* PdRuSi3V [Pmm2], at the lattice parameters of VRuCoSi3: HSE06 hybrid DFT calculated E_gap 0.00 eV
* MnNi6Zn [P-6m2]: r2SCAN meta-GGA calculated E_gap 0.00 eV
* B4N2PAs [P3m1]: HSE06 hybrid DFT (remark: doubtful) calculated E_gap 0.51 eV
* Ge3Mo4Sn [Amm2], 1 GPa: OFR2 calculated E_gap 0.00 eV
* As3Be4Cs [P4/mmm], ε_[001] = +1.5%, uniaxial: HSE06 hybrid DFT calculated E_gap 1.09 eV
* B3GaN2Sb2 [Pm]: sX-LDA calculated E_gap 0.00 eV
* Pd8Sn2Bi [C2/m], +1.6% uniaxial strain along [100]: HSE06 hybrid DFT calculated E_gap 0.00 eV
* Mn5CoZn4 [P4/mmm]: HSE06 hybrid DFT calculated E_gap 0.00 eV
* Fe3Ir2Ni6Pd [Pmm2], +2.4% isotropic strain within the (001) plane: HSE06 hybrid DFT calculated E_gap 0.00 eV
* Co3CuTi2 [R-3m]: DFT (PBEsol) calculated E_gap 0.00 eV
* CuFe2Nb3 [P4/mmm]: r2SCAN meta-GGA calculated E_gap 0.00 eV
* Rb2Sc2Bi2S [I4/mmm]: WC calculated E_gap 0.00 eV
* Cl6CsGeSb [P312]: r2SCAN+D3(BJ) calculated E_gap 3.39 eV
* O2PdRh delafossite, ε_[0001] = -1.6%, uniaxial: HSE06 hybrid DFT calculated E_gap 0.00 eV; vs experimental value: unstrained O2PdRh (R-3m): band gap = 0 eV (metallic, no gap)
* CFKO3Sr [P-6m2], -3% equibiaxial strain in (0001), other strain components zero: GLLB-SC calculated E_gap 8.79 eV; vs experimental value: unstrained CFKO3Sr (P-6m2): optical gap = 6.36 eV (single crystal, UV transmission cut-off wavelength)
* Ta7Cu6 [R-3m], +1.5% biaxial strain in the (0001) plane: rMGGAC calculated E_gap 0.00 eV